Within rev-vdW-DF2, a (11$\bar{2}$0)-oriented rhombohedral In$_5$P$_2$As$_3$ surface in R3m, #160 (8.6 Å thick layer) is found to have a VBM depth below vacuum of 5.2 eV.
Within DFT-LDA, P substituting for S in Cs2MnS2 in Ibam (12.5% P) is found to have a net spin magnetization integrated over the cell of 19 Bohr magnetons and a highest spin magnetic moment among all atomic sites of 4.556 Bohr magnetons.
K4Ta2Sb2O11N in P4mm (middle pair) was studied in PET-OMat-S (machine-learned potential), where its binding energy E$_b$ of the defect pair (negative for attraction) equals -0.061 eV.
The (001) surface of rock-salt YBi in Fm-3m (9.5 Å film) was studied in GGA-PBE, where its average nearest-neighbour interatomic distance equals 3.105 Å, its slab thickness between the outermost nuclei equals 6.579 Å and its shortest interatomic contact equals 3.041 Å.
A $\mathrm{Ga_{Si}}$ center in monoclinic Ti$_2$SiGe in C2/m, #12 (on 1 of 7 sublattice sites) was studied in PET-OMAD-S (machine-learned potential), where its substitutional energy equals 0.2 eV.
B1 ScN was studied in RPBE, where its shear modulus (VRH average) equals 145.8 GPa, its aggregate Young's modulus Y (VRH) equals 346.8 GPa, its elastic stiffness coefficient c$_{11}$ equals 354.8 GPa, its elastic stiffness coefficient c$_{12}$ equals 102.2 GPa, its elastic stiffness coefficient c$_{44}$ equals 160.4 GPa and its Voigt-Reuss-Hill Poisson ratio ν$_{VRH}$ equals 0.190.
a (11$\bar{2}$0)-oriented trigonal GaAl$_2$PAs$_2$ surface in P3m1, #156 (5.9 Å thick layer) was studied in GGA-PBEsol, where its VBM depth below vacuum equals 5.4 eV.
Within GGA-PBE, a $\mathrm{Hf_{Nb}}$ center in high-temperature tetragonal NbPO$_5$ (on 1 of 4 sublattice sites) is found to have a net spin magnetization integrated over the cell of 0.926 Bohr magnetons and a highest spin magnetic moment among all atomic sites of 0.376 Bohr magnetons.
a (0001)-oriented alpha-quartz GeO$_2$ surface in P3$_1$21, #152 (11.2 Å thick layer) was studied in DFT-LDA, where its γ$_{surf}$ equals 1.1 J/m2.
orthorhombic KRbSr$_2$Cl$_6$ in Cmmm, #65 was studied in PBE+D3(BJ)+SOC, where its electron effective mass equals 0.44 m₀.
Within r²SCAN, orthorhombic CSi$_5$ in Amm2, #38 is found to have a formation energy of 0.3 eV/atom.
Within RPBE, cubic K$_2$SbNbO$_6$ in Fm$\bar{3}$m, #225 is found to have a formation energy of -1.9 eV/atom.
The (010) surface of SnSi2Ge3 in Imm2 (6.0 Å film, hydrogen-capped) was studied in HSE06@PBE, where its VBM depth below vacuum equals 4.5 eV.
α-cristobalite SiO$_2$ was studied in GGA-PBE, where its formation energy equals -2.7 eV/atom. In experiments on it, the formation enthalpy is -908.3 kJ/mol (298 K).
Within DFT-LDA, a 2D slab of monoclinic MnPS$_3$ in C2/m, #12 (1-layer slab) (remark: not the ground state) is found to have an electron work function of 5.3 eV. In the lab, MnPS3 (layered MPS3 structure, C2/m) shows a work function of 5.45 eV (few layers, 13 layers, (001) face, ARPES secondary electron cutoff).
tetragonal ZrTi$_3$VN$_5$ in I4mm, #107 was studied in r²SCAN, where its calculated band gap equals 0.0 eV.